{"formula": "NaBaAs", "sg": "F-43m, #216", "xc": "SCAN0", "theoretical energy gap [eV]": 2.39}
{"formula": "Ti5Fe", "sg": "P4/mmm", "xc": "r2SCAN meta-GGA", "ρ [g/cm³]": 5.195, "average nearest-neighbor distance ⟨dNN⟩ [Å]": 2.706, "a [Å]": 2.952, "unit-cell edge length c [Å]": 10.83, "mean Fe-site bond distance (CN = 8) [Å]": 2.548}
{"formula": "CuAgGeS2Te", "sg": "Cm, #8", "case": "+1.5% biaxial strain in the (010) plane", "xc": "r2SCANh", "theoretical min. direct gap [eV]": 1.111, "elastic strain energy [meV/atom]": 3.686, "direction-averaged in-plane stress σip (positive for tension) [GPa]": 1.668}
{"formula": "tin(IV) sulfide (SnS2)", "sg": "R-3m, #166", "case": "+1.6% biaxial strain in the (0001) plane", "measured": "unstrained SnS2 (P-3m1): highest zone-centre phonon 339 cm⁻¹ (single crystal, room-temperature far-infrared reflectivity)", "xc": "PET-MAD-S 1.6+D3(BJ) (machine-learned potential)", "remark": "without LO-TO splitting", "highest Γ-point phonon frequency [1/cm]": 360}